GaLiS2 (space group I-42d) was studied in a fit to the RPA's screening (on r2SCAN's bands), where its inverse range of the screening equals 1.22 Å⁻¹. Within DFT-r2SCAN, BaMgSi (space group P63/mmc) is found to have a volume of 30.6 Å³ per atom. When BaMgSi (P4/nmm) is measured, the volume is 27.88 Å³/atom (diffraction). Within DFT-PBE, Pb2CdSr3 (space group P-3m1) is found to have a magnetic moment of 0.00 μB per atom. Within DFT-r2SCAN, MoNbKO6 (space group P21/m) is found to have a density of 4.33 g/cm³ and a cohesive energy of 5.72 eV/atom. MnCoBa2O6 (space group C2/m) was studied in r2SCAN+U, where its formation energy equals -2.25 eV per atom. Within DFT-PBEsol, TlPbO3N (space group C2/m) is found to have a formation energy of -0.67 eV per atom. Within DFT-r2SCAN, H5As3O10 (space group P1) is found to have a formation energy of -1.13 eV per atom. As measured, (As2O5)3(H2O)5 (phase not stated) has a formation enthalpy of -4248.4 kJ/mol (298 K). Within r2SCAN+rVV10, CsYC2N4 (space group R-3m) is found to have a calculated band gap of 3.15 eV. BiTh2Te (space group Fm-3m) was studied in DFT-r2SCAN, where its magnetic moment equals 0.00 μB per atom. Cs2PoCl6 (space group Fm-3m) was studied in r2SCAN+rVV10, where its density equals 4.00 g/cm³. Experiment gives Cs2PoCl6 (Fm-3m) a density of 3.82 g/cm³ (face-centered cubic). Within DFT-r2SCAN, MgY2F8 (space group C2/m) is found to have a volume of 12.9 Å³ per atom. NiCo3 (space group P63/mmc) was studied in DFT-r2SCAN, where its magnetic moment equals 1.51 μB per atom.